| compound | space group | system | lab value | method | remark | result |
|---|---|---|---|---|---|---|
| Li4H3O3I | P21/m | - | - | LAK | doubtful: it includes the strain energy of another functional's geometry | formation energy -1.7 eV per atom |
| LuRe2SiC | #63 | - | - | DFT-PBE | - | density 12.65 g/cm³; mean distance to the nearest neighbour 2.197 Å; lattice constant a 3.902 Å; lattice constant b 10.91 Å; lattice constant c 7.242 Å; mean distance from the Lu site to its 17 nearest neighbours 3.144 Å |
| cubic Laves phase CaPd2 | - | - | - | PET-MAD-S 1.6 (machine-learned potential) | - | longitudinal speed of sound in a polycrystal 4.448 km/s; transverse speed of sound in a polycrystal 2.155 km/s; elastic Debye temperature 270.4 K |
| hcp Cd | #194 | -1.5% biaxial strain in the (0001) plane | unstrained Cd (P63/mmc): volume = 21.59 Å³/atom (diffraction) | PET-OMAD-S (machine-learned potential) | - | volume 21 Å³ per atom |